Computed values

When TlUF6 (R-3) is calculated with HSE06, the largest atomic spin magnetic moment is 1.075 μ_B.
When LaCrO3 (Pnma) is measured, the ordered moment is 2.8 μB (perovskite, for Cr). We ran HSE06 on LaCrO3 (Pnma) (remark: not the ground state) and found that its largest atomic spin magnetic moment is 2.811 μ_B.
When rutile VO2 (+3% shear deformation between [001] and [100]) is calculated with PBEsol+U (remark: doubtful: the cells may be in different spin or electronic states, so their differences needn't come from the stated change), the largest atomic spin magnetic moment is 0.924 μ_B and the strain energy is -12.78 meV per atom.
When CoSi4O10 (P4/ncc) is calculated with vdW-DF2, the largest atomic spin magnetic moment is 1.979 μ_B.
We ran HSE06 on OsTe2Br12 (C2/m) and found that its largest atomic spin magnetic moment is 1.436 μ_B.
We ran AM05 on HfFe2O (Cmmm) (spins 120° spiral) and found that its largest atomic spin magnetic moment is 2.443 μ_B and its relative energy ΔE (FM start = 0) is 13.95 meV per Fe atom.
We ran PBEsol+SOC on monoclinic C8H5NiS5 (P21) (under 1.5 GPa) and found that its largest atomic spin magnetic moment is 0.343 μ_B and its maximum magnitude of the site-projected orbital moment is 0.021 μ_B.
Experiment gives BiFeO3 (R3c) at ambient pressure an ordered moment of 3.8 μB (for Fe, approximate). We ran HSE06 on β-BiFeO3 (under 6 GPa) (remark: not the ground state) and found that its largest atomic spin magnetic moment is 4.237 μ_B.
Experiment gives unstrained Ba2LaRuO6 (P-1) an ordered moment of 1.96 μB (powder, for Ru, neutron diffraction). We ran r²SCAN on rhombohedral Ba2LaRuO6 (R-3) (+3% strain along [0001], no Poisson relaxation) and found that its largest atomic spin magnetic moment is 2.109 μ_B and its uniaxial normal stress (compression negative) is 4.545 GPa.
When orthorhombic YInMn2O7 (Imma) is calculated with BLYP, the largest atomic spin magnetic moment is 2.690 μ_B.
When CoO (NaCl type) is measured, the ordered moment is 3.8 μB (for Co, low temperature, type 2 structure, moment 11.5 deg from [001], neutron diffraction). When hexagonal CoO (P63mc) is calculated with LDA (remark: not the ground state), the largest atomic spin magnetic moment is 0.779 μ_B.
When tetragonal Pr2HfN2S2 (I4/mmm) is calculated with HSE06, the largest atomic spin magnetic moment is 1.895 μ_B.
Experiment gives NiMoO4 (C2/m) an ordered moment of 1.62 μB (for Ni, 1.5 K, neutron powder diffraction). When wolframite-type NiMoO4 (P2/c) (FM configuration) is calculated with HSE06, the largest atomic spin magnetic moment is 1.691 μ_B.
We ran PBEsol on rhombohedral MnF6 (R-3) and found that its largest atomic spin magnetic moment is 1.085 μ_B.
We ran HSE06 on monoclinic RuGaO4 (P21/c) and found that its largest atomic spin magnetic moment is 0.716 μ_B.
We ran PBEsol+D3 on GdAlH6 (R-3m) and found that its largest atomic spin magnetic moment is 7.030 μ_B.
We ran HSE06 on CuAl2O4 (Fd-3m) (-0.5% uniaxial strain along [001]) and found that its largest atomic spin magnetic moment is 0.818 μ_B.
We ran r²SCAN on hexagonal RbTiBr3 (P63/mmc) ((11-20) biaxial strain, ε_∥ = -2.4%, ε_⊥ = 0) (remark: doubtful: the k-mesh, or the interpolation on it, may be too coarse) and found that its largest atomic spin magnetic moment is 1.090 μ_B.
When cubic HfTiCl6 (Fm-3m) is calculated with sX-LDA, the largest atomic spin magnetic moment is 1.640 μ_B.
We ran HSE06+D3(BJ) on VZrPt2S8 (P3m1) (at 0.5 GPa) and found that its largest atomic spin magnetic moment is 1.261 μ_B.
When rhombohedral CaCrF6 (R-3) is calculated with r2SCAN+rVV10, the largest atomic spin magnetic moment is 1.723 μ_B.
When rhombohedral CrV2MoO6 (R3) ((0001) biaxial strain, ε_∥ = -2.4%, ε_⊥ = 0) is calculated with HSE06 (remark: doubtful), the largest atomic spin magnetic moment is 2.593 μ_B.
When rhombohedral NaFe2BiO6 (R3) (moments aligned ferromagnetically) is calculated with r²SCAN, the largest atomic spin magnetic moment is 3.719 μ_B.
We ran r2SCAN+rVV10 on Ba3FeTa2O9 (P-3m1) (+3% biaxial strain in the (0001) plane, other dimensions held) (remark: doubtful: the cells may be in different spin or electronic states, so their differences needn't come from the stated change) and found that its largest atomic spin magnetic moment is 3.640 μ_B, its strain energy is 16.80 meV per atom and its mean in-plane normal stress in the tension-positive convention is 8.541 GPa.